Calculated properties

HSE06 hybrid DFT predicts that ErMoO4Br (space group P-1) has an atomic volume of 18 Å³/atom.
r2SCAN meta-GGA predicts that the (110) surface of AgCu2PSe4 (space group I-42m) (remark: may be polar) has a surface formation energy of 0.4 J/m².
HSE06 with spin-orbit coupling predicts that BiSe2 (space group No. 12) has an E_inv (HSE06, negative for inverted bands) of 0.87 eV, a bandgap calculated using HSE06 with SOC of 0.65 eV and a HSE06 topological band gap of 0.00 eV.
r2SCAN meta-GGA predicts that Al4O8Si (space group No. 2) has a mass density of 3.47 g cm⁻³, a formation energy with respect to competing phases of 47 meV/atom and a cohesive energy (E_coh) of 6.41 eV/atom. As measured, Al4O8Si (2:1 mullite, Pbam) has a density of 3.125 g/cm³ (298 K, X-ray diffraction).
HSE06, on the structure from r2SCAN+U predicts that FeV2O6 (space group C2/c) has an optical permittivity ε_opt of 4.30.
Meep, on r2SCAN predicts that Hf4GaN2 (space group Cmcm) has a wire-grid PER at 365 nm of 27.6 dB and a wire grid polarizer transmission (365 nm) of 65 %.
r2SCAN meta-GGA gives 211 MAX phase AlCZr2 an atomic volume of 17 Å³/atom.
DD-r2SCANH predicts that BO4V (space group No. 82) has a theoretical bandgap energy of 5.9 eV.
HSE06 hybrid DFT gives Zn2SnGeP4 (space group I-4) an a-axis lattice thermal conductivity at 300 K (BTE, HSE06) of 32.84 W/(m K), a κL along b at 300 K (BTE, HSE06) of 32.84 W/(m K), a BTE-predicted c-direction phonon thermal conductivity κph at 300 K in HSE06 of 32.75 W/(m K), a cutoff MFP giving half of the total lattice thermal conductivity at 300 K by the BTE with the HSE06 hybrid functional of 456.1 nm, an isotropic average of κl at 300 K in the absence of isotopic disorder (HSE06 Boltzmann transport calculation) of 35.52 W/(m K) and a 4-phonon scattering normalised by total scattering for heat-transporting modes at 300 K (phonon Boltzmann equation, HSE06 hybrid DFT) of 10.0 %.
HSE06 hybrid DFT gives LaSeI (space group R-3m) a theoretical smallest direct gap of 3.55 eV.
anisotropic Eliashberg theory in r2SCAN predicts that YZr3N4 (space group Pm-3m) has a Tc (anisotropic Eliashberg, r2SCAN, any SOC correction included) of 9.3 K.
HSE06 hybrid DFT gives SrMoO4 (space group C2/m) (remark: without LO-TO splitting) an ω_max(Γ) of 987 cm-1. Measurements on SrMoO4 (I41/a) find a highest zone-centre phonon of 886 cm⁻¹ (powder, FT-Raman).
r2SCAN+rVV10 predicts that BiPbSbZn (space group No. 160) has a formation energy per atom of 0.1 eV/atom.
r2SCAN+rVV10 predicts that a (001)-oriented surface of BaO2Sc2 (space group No. 139) has a WF of 2.2 eV.
r2SCAN meta-GGA gives Ca3MgSe4 (space group No. 65) an atomic volume of 25 Å³/atom.
a photodiode's simulation (drift-diffusion, with HSE06's gap and carriers and r2SCAN+rVV10's spectrum) predicts that BaClO2Sb (space group No. 63) (remark: for evenly absorbed light, since the calculation absorbs none) has a PD bandwidth of 1.78 GHz and a saturation current density J_sat of 983.1 A/cm².
r2SCAN+rVV10 gives forsterite (Mg2O4Si) an atomic volume of 10 Å³/atom. Measurements on Mg2O4Si (Pnma) find a volume of 10.37 Å³/atom (298 K, diffraction).
HSE06+D3 gives ordered In0.75Al1.25O3 (space group No. 230) an optical permittivity ε_opt of 3.48, a frequency of the lowest Γ-point optical mode of 97 cm-1 and a max. Gamma-point phonon frequency (incl. LO/TO splitting) of 924 cm-1.
r2SCAN+U predicts that CaCo2Mn2O8 (space group No. 44) has a formation energy per atom of -1.8 eV/atom.
r2SCAN meta-GGA gives IrLaO5 (space group No. 2) a formation energy per atom of -1.7 eV/atom.
a fit to the RPA's screening (on r2SCAN's bands) predicts that BeHg3S4 (space group No. 121) has a screening parameter of 1.24 Å⁻¹.
r2SCAN meta-GGA gives Ni8P2Sc (space group No. 12) a bulk elastic modulus of 199 GPa.
r2SCAN0, of the electrons alone, at long wavelengths predicts that Ca3MgO4 (space group Cmmm) has an optical anisotropy Δn of 0.003 and a n of 1.787.
r2SCAN, from the Fermi surface predicts that Tc2N (space group P63/mmc) has a ⟨ωp⟩ of 5.37 eV.
DFT (PBEsol) gives the (112) surface of SrNiIn4 (space group Cmcm) (no spin) a WF of 3.8 eV.
HSE06, on the structure from r2SCAN predicts that Li8O6Ta (space group No. 2) has an optical permittivity ε_opt of 3.29.
r2SCAN meta-GGA predicts that Al4CeIrSi2 (space group No. 123) has an atomic volume of 18 Å³/atom.
r2SCAN meta-GGA gives the (110) surface of Cu2MnAlSe4 (space group I-4) a surface formation energy of 0.5 J/m².
HSE06 hybrid DFT gives Cu2GeHgS3Se (space group No. 8) a magnetization M of 0.0 μB/atom.
Meep, on r2SCAN+D4 with the gap of HSE06 predicts that rhombohedral Sb2Se3 has a wire-grid PER at 193 nm of 7.2 dB and a wire grid polarizer transmission (193 nm) of 21 %.
r2SCAN meta-GGA gives S2ScY (space group No. 166) a modulus of elasticity in shear of 53 GPa and a Young's modulus of 135 GPa.
Boltzmann equation in r2SCAN predicts that chalcopyrite CuGaTe2 (temperature: 300) has a r²SCAN-calculated mean κph at 300 K of 11.8 W/(m K), a 300 K lattice thermal conductivity (LTC) in the lowest-κ direction from r2SCAN Boltzmann transport calculations of 11.83 W/(m K), a lattice thermal conductivity anisotropy ratio κ_max/κ_min at 300 K (BTE, r2SCAN) of 1.00, a r2SCAN BTE mode-averaged phonon linewidth normalized by frequency at 300 K of 1.01 % and an off-diagonal share of the lattice thermal conductivity at 300 K from r2SCAN Boltzmann transport of 1.31 %. Experimentally, CuGaTe2 (I-42d) has a thermal conductivity of 0.064 W/(cm K) (chalcopyrite).